Q: What does PBEsol give for La2YScO6 (space group P21/c)?
A: The isotropic aggregate VS is 3.428 km/s and the Debye temperature ΘD from the average sound velocity is 472.9 K.

Q: What does PBEsol give for Sc₅Pd₄Zn (space group P4/mmm)?
A: The ΔHf is -0.80 eV per atom.

Q: What does PBEsol+DMFT give for L12 CrPt₃?
A: The computed electronic band gap is 0.00 eV.

Task: estimate the r2SCAN result for Ba2Pt2InSnGe4 (space group P4mm).
Answer: ρ_calc 8.405 g/cc, mean NN distance 2.773 Å and average distance between Sn and its 5 nearest neighbours 2.817 Å

Q: What does LDA give for a (112̄0)-oriented slab of Y₄PdCu₂Zn (~7 Å slab cut parallel to {110} of the cubic parent structure, with Li occupying the outermost Cu sites)?
A: The average DOS within approximately ±0.2 eV of the Fermi level is 1.026 states/eV per atom and the largest local magnetic moment (spin contribution) is 0.001 Bohr magnetons.

Task: estimate the r2SCAN+rVV10 result for CoCuAl₂ (space group Cmme).
Answer: average volume per atom 12.1 Å³ per atom

Task: estimate the MACE-MPA-0 (machine-learned potential) result for Y₄CoAg (space group C2/c).
Answer: ΔHf -0.18 eV per atom

Q: What does r2SCAN+D3(BJ) give for ZrTiSn2S4Se4 (space group P-1)?
A: The computed electronic band gap is 0.00 eV.

Q: What does optB88-vdW give for the PdZrAs₂(100) surface (space group P4/nmm) (film thickness 3.9 Å) (remark: doubtful)?
A: The average DOS within approximately ±0.2 eV of the Fermi level is 0.371 states/eV per atom.

Q: What does SevenNet-0 (machine-learned potential) give for a neutral vacancy on the palladium sublattice (V_{Pd}) (next to 10 Pd and 2 Zn) in Pd₅Zn (space group P6̄2m) (Pd-rich environment, 36 atoms per supercell)?
A: The E_form is 0.97 eV.

When SiC (phase not stated) is measured, the work function is 3.5 eV (apparent (Richardson) work function, thermionic emission).
Q: What does PBEsol give for the silicon carbide(010) surface (space group Amm2) (film thickness 15.7 Å) (remark: doubtful)?
A: The workfunction is 4.36 eV.

Q: What does r2SCAN+rVV10 give for the V₃Ru₂(110) surface (space group P4/mmm) (film thickness 4.2 Å)?
A: The E_surf is 3.00 J m-2.

Q: What does MACE-MPA-0 (machine-learned potential) give for the Zr₂Ru₃PdSi₃(110) surface (space group Amm2) (film thickness 7.1 Å)?
A: The E_surf is 2.04 J m-2.

Task: estimate the DD-r2SCANH result for P substituting for S in MoSCl3 (space group P-1) (1 in 8).
Answer: net spin magnetisation per cell 7 Bohr magnetons and largest local magnetic moment (spin contribution) 1.158 Bohr magnetons

Task: estimate the SOGGA result for Sr₅SnS₆ (space group C2/m).
Answer: ΔHf -1.84 eV per atom

In experiments on PbTiO3 (P4mm), the volume is 12.66 Å³/atom (90 K, diffraction).
Q: What does PBEsol give for tetragonal lead titanate (space group P4mm) (remark: doubtful: it relaxed to a cell whose proportions differ from the given one's by over 8%)?
A: The average volume per atom is 12.6 Å³ per atom.

Task: estimate the r2SCAN result for Cd2SnGeP2As2 (space group C2).
Answer: average distance between Sn and its 4 nearest neighbours 2.572 Å and average distance between Ge and its 4 nearest neighbours 2.393 Å

Task: estimate the r2SCAN+rVV10 result for Cs₂KNiF₆ (space group Fm3̄m).
Answer: average DOS within approximately ±0.4 eV of the Fermi level 0.278 states/eV per atom, spin polarization around the Fermi energy 99.80 % and largest local magnetic moment (spin contribution) 0.950 Bohr magnetons

Q: What does PBEsol give for ordered ThPbI₀.₅Br₅.₅ (space group P1)?
A: The average volume per atom is 36.7 Å³ per atom.

Q: What does GAM give for the Cs₂CaCl₂I₂(100) surface (space group I4/mmm) (film thickness 13.5 Å)?
A: The electron affinity is 1.68 eV.

Task: estimate the r2SCAN result for Zr₅Sb₃P (space group P6₃/mcm).
Answer: unit-cell parameter a 8.521 Å and c lattice constant 6.011 Å

Task: estimate the rVV10 result for a substitutional barium impurity at the cesium site (Ba_{Cs}) in Cs₂MoF₆ (space group P3̄m1) (site fraction 1/6).
Answer: computed largest eigenvalue gap in the neighborhood of the Fermi level 3.968 eV

Task: estimate the HSE06 result for the (110) surface of ceria (CeO2) (space group Fm-3m) (9.5 Å film).
Answer: mean NN distance 2.252 Å, geometric slab thickness excluding atomic radii 7.548 Å and closest atom–atom distance 2.189 Å

Task: estimate the LDA result for In substituting for Sn (site 2 of 2) in Sn4GeSe10 (space group P-3m1) (1 in 12) (remark: doubtful: it includes the strain energy of another functional's geometry).
Answer: substitution energy 0.46 eV